DFT results

Calculations on CdCoF$_{6}$Tl$_{2}$ [P2/m] with r²SCAN+U yield a volume of 15.6 Å³ per atom. With DFT-r2SCAN, we obtain for CaGa$_{3}$Y [Cmcm] a volume of 22.8 Å³ per atom. Calculations on PbC$_{12}$N$_{4}$H$_{10}$Br$_{2}$ [P$\bar{1}$] with r²SCAN+rVV10 yield a volume of 13.2 Å³ per atom. When it is measured, the volume is 13.54 Å³/atom (100 K, diffraction). With DFT-r2SCAN, we obtain for AsAu$_{5}$Sr$_{6}$ [Immm] a volume of 27.7 Å³ per atom. Calculations on CuGaY [Pnma] with DFT-r2SCAN yield a volume of 18.8 Å³ per atom. Calculations on Ba$_{8}$NP$_{3}$ [C222] with r²SCAN+rVV10 yield a volume of 43.4 Å³ per atom. Calculations on ZrTiMnIr [F-43m] with DFT-r2SCAN yield a volume of 15.5 Å³ per atom. With DFT-r2SCAN, we obtain for Sr2RhIr3 [R-3m] a volume of 19.0 Å³ per atom. Calculations on B$_{6}$Fe$_{21}$Ta$_{2}$ [Fm$\bar{3}$m] with DFT-r2SCAN yield a volume of 10.6 Å³ per atom. With DFT-r2SCAN, we obtain for KAgCr2O7 [Pnma] a volume of 14.9 Å³ per atom. As measured, it has a volume of 15.38 Å³/atom (diffraction). With DFT-r2SCAN, we obtain for O$_{10}$PaPu$_{4}$ [I4/m] a volume of 13.2 Å³ per atom. Calculations on Ag$_{2}$Ba$_{3}$Sn$_{9}$ [Immm] with DFT-r2SCAN yield a volume of 30.2 Å³ per atom. Calculations on Ge$_{4}$Ni$_{4}$ScZr$_{2}$ [Immm] with DFT-r2SCAN yield a volume of 15.0 Å³ per atom. Calculations on CuRhScZn [I$\bar{4}$m2] with DFT-r2SCAN yield a volume of 14.6 Å³ per atom. Calculations on ClH$_{5}$Rb$_{7}$ [Cmcm] with r²SCAN+rVV10 yield a volume of 32.2 Å³ per atom. Calculations on Pd$_{2}$YZn$_{5}$ [Immm] with DFT-r2SCAN yield a volume of 16.9 Å³ per atom. Calculations on MgO$_{6}$Sr$_{2}$W [P2$_{1}$/c] with DFT-r2SCAN yield a volume of 12.4 Å³ per atom. Calculations on Al$_{5}$Au$_{2}$Sr [Immm] with DFT-r2SCAN yield a volume of 19.5 Å³ per atom. Calculations on I$_{7}$SeTa$_{3}$ [P6$_{3}$mc] with r²SCAN+rVV10 yield a volume of 30.9 Å³ per atom. With DFT-r2SCAN, we obtain for In$_{3}$Zn [Pnma] a volume of 23.6 Å³ per atom. With r²SCAN+rVV10, we obtain for ordered Sr$_{4}$Sb$_{0.5}$As$_{2.5}$ [I$\bar{4}$] a volume of 30.7 Å³ per atom. Calculations on ClGdHI [P$\bar{3}$m1] with r²SCAN+rVV10 yield a volume of 23.4 Å³ per atom. Calculations on Br$_{3}$InNa [R3] with r²SCAN+rVV10 yield a volume of 31.2 Å³ per atom. Calculations on InPdTi$_{4}$ [P4/mmm] with DFT-r2SCAN yield a volume of 17.2 Å³ per atom.